{"formula": "Tl2WO4", "sg": "P-1", "xc": "r²SCAN+rVV10", "E_f [eV atom⁻¹]": -1.8, "experiment": "Tl2WO4 (phase not stated): formation enthalpy = -1159 kJ/mol (298 K)"}
{"formula": "CdZn3In4Ge4N12", "sg": "No. 1", "xc": "DFT-r2SCAN", "E_f [eV atom⁻¹]": -0.2}
{"formula": "FeAsO3", "sg": "No. 12", "xc": "r²SCAN+U", "E_f [eV atom⁻¹]": -1.5}
{"formula": "LaCl3", "sg": "No. 63", "xc": "DFT-r2SCAN", "E_f [eV atom⁻¹]": -2.8, "experiment": "LaCl3 (P63/m): formation enthalpy = -255.91 kcal/mol (298 K, solution calorimetry)"}
{"formula": "Ba10Ga4O", "sg": "No. 23", "xc": "r²SCAN+rVV10", "E_f [eV atom⁻¹]": -0.6}
{"formula": "half-Heusler TiPtGe", "sg": "F-43m", "xc": "r²SCAN+rVV10", "E_f [eV atom⁻¹]": -1.0}
{"formula": "ReBeCN", "sg": "No. 186", "xc": "DFT-r2SCAN", "E_f [eV atom⁻¹]": -0.1}
{"formula": "Mn7Si2B6", "sg": "No. 65", "xc": "DFT-r2SCAN", "E_f [eV atom⁻¹]": -0.4}
{"formula": "MgGa2SnN4", "sg": "No. 82", "xc": "DFT-r2SCAN", "E_f [eV atom⁻¹]": -0.5}
{"formula": "NaBa31Ti7PN32", "sg": "No. 1", "xc": "r²SCANh", "E_f [eV atom⁻¹]": -1.0}
{"formula": "MgZnBe2Te4", "sg": "Pc", "xc": "r²SCAN+rVV10", "E_f [eV atom⁻¹]": -0.6}
{"formula": "Sr2BeSb2", "sg": "No. 132", "xc": "r²SCANh", "E_f [eV atom⁻¹]": -0.9}
{"formula": "Bi4Si3Se12", "sg": "I-43d", "xc": "r²SCAN+rVV10", "E_f [eV atom⁻¹]": -0.3}
{"formula": "Mn2Fe6GeAs7", "sg": "No. 6", "xc": "DFT-r2SCAN", "E_f [eV atom⁻¹]": -0.1}
{"formula": "Hf2Ru5Ga2", "sg": "No. 164", "xc": "DFT-r2SCAN", "E_f [eV atom⁻¹]": -0.5}
{"formula": "YZn2", "sg": "No. 227", "xc": "DFT-r2SCAN", "E_f [eV atom⁻¹]": -0.4, "experiment": "YZn2 (Imma): formation enthalpy = -143.8 kJ/mol (powder, 298 K, zinc vapour pressure by dew point)"}